1. Co₃Cu₂Al₉ (space group P6₃/mmc): r²SCAN volume 13.6 Å³ per atom
2. Tl₄WO₅ (space group I4): r2SCAN+rVV10 volume 17.7 Å³ per atom
3. KZnH₃ (space group Pnma): r²SCAN volume 15.5 Å³ per atom
4. Hf₂Co₃Ni (space group R3̄m): r²SCAN volume 13.7 Å³ per atom
5. ZnBeSi₂N₄ (space group I4̄): HSE06 volume 9.3 Å³ per atom
6. MgAlAsSe (space group R3m): r2SCAN+rVV10 volume 24.3 Å³ per atom
7. ScAs (space group P6̄m2): r²SCAN volume 21.4 Å³ per atom; vs measured: ScAs (Fm-3m): volume 20.39 Å³/atom (diffraction)
8. MgSeS (space group R3m): HSE06+D3 volume 21.5 Å³ per atom
9. Sn₇As₆Te (space group R3̄): r²SCAN volume 24.8 Å³ per atom
10. Ba2HgS3 (space group Pnma): r²SCAN volume 28.5 Å³ per atom
11. TiP-type HfAs (space group P63/mmc): r²SCAN volume 19.7 Å³ per atom
12. Ge₃As₂P (space group C2/m): rev-vdW-DF2 volume 22.8 Å³ per atom
13. Bi₂Re₂O₇ (space group Fd3̄m): r²SCAN volume 13.1 Å³ per atom
14. Tl₈Al₆Si₆O₂₄ClF (space group P23): r²SCAN volume 17.7 Å³ per atom
15. Ca₄MgNi (space group F4̄3m): r²SCAN volume 30.8 Å³ per atom
16. WSeS (space group Pnnm): r2SCAN+D4 volume 19.6 Å³ per atom